First-principles data

compound; symmetry; system; functional; remark; result; observed
Ba3LaIn4; P4/mmm; (104) surface; PBEsol; -; surface energy 0.59 J/m²; -
LiNbO3-type ZnSnO3; R3c; (10-17) surface; PBEsol; may be polar; surface energy 1.45 J/m²; -
(211) Zr3Ga2 surface; P4/mbm; -; r2SCAN; -; work function 3.91 eV; -
Li2ZrO3; C2/m; -; r2SCAN; -; formation energy -2.92 eV per atom; Li2ZrO3 (C2/c): formation enthalpy -1760.2 kJ/mol (298.15 K)
CuMg2GaTe4; I-42m; -; HSE06+D3; -; net magnetic moment 0.00 μB per atom; -
TcAl6; Cmcm; -; r2SCAN; -; "shear modulus 73.6 GPa; Young's modulus 183 GPa"; -
Ca3AlN; Pm-3m; -; r2SCAN; -; "density 2.28 g/cm³; energy above competing phases 78 meV/atom; cohesive energy 3.52 eV/atom; states at Fermi level 0.60 per eV per atom"; -
η-Ta2N3; Pnma; dilute C solute; r2SCAN; -; "heat of solution of C on N's site 1.30 eV; heat of solution of C on N's site at saturation 1.30 eV; change of volume by one atom of C on N's site 1.3 Å³"; -
Ti4TaIr; P4/mmm; (001) surface; r2SCAN; -; surface energy 2.03 J/m²; -
CaIn; I4/mmm; -; r2SCAN; -; formation energy -0.59 eV per atom; -
CrB-type PrNi; -; -; r2SCAN; another defect is cheaper; energy of the cheapest swap of two unlike atoms 3.40 eV; -
ordered Mg0.5Zn0.5Se; Pmn21; substitutional lithium on the magnesium site; r2SCAN+rVV10, against HSE06's band edges; -; "defect's deepest level, from the nearer band edge 0.56 eV; dopant acceptor level above the valence-band top 0.56 eV"; -
(0001) SiAs4Te7 surface; P-3m1; -; band alignment in G0W0 (on r2SCAN's bands); -; "ionisation energy by G0W0 4.97 eV; electron affinity by G0W0 at the most stable face 4.63 eV"; -
ZrRuSi; P-62m; -; PBEsol; -; volume 15.6 Å³ per atom; volume 15.78 Å³/atom (diffraction)
DyNi2P2; I4/mmm; -; r2SCAN; 4f moments left out; net magnetic moment 0.00 μB per atom; -
MnCo4Ga3; Fmm2; -; r2SCAN; -; formation energy -0.19 eV per atom; -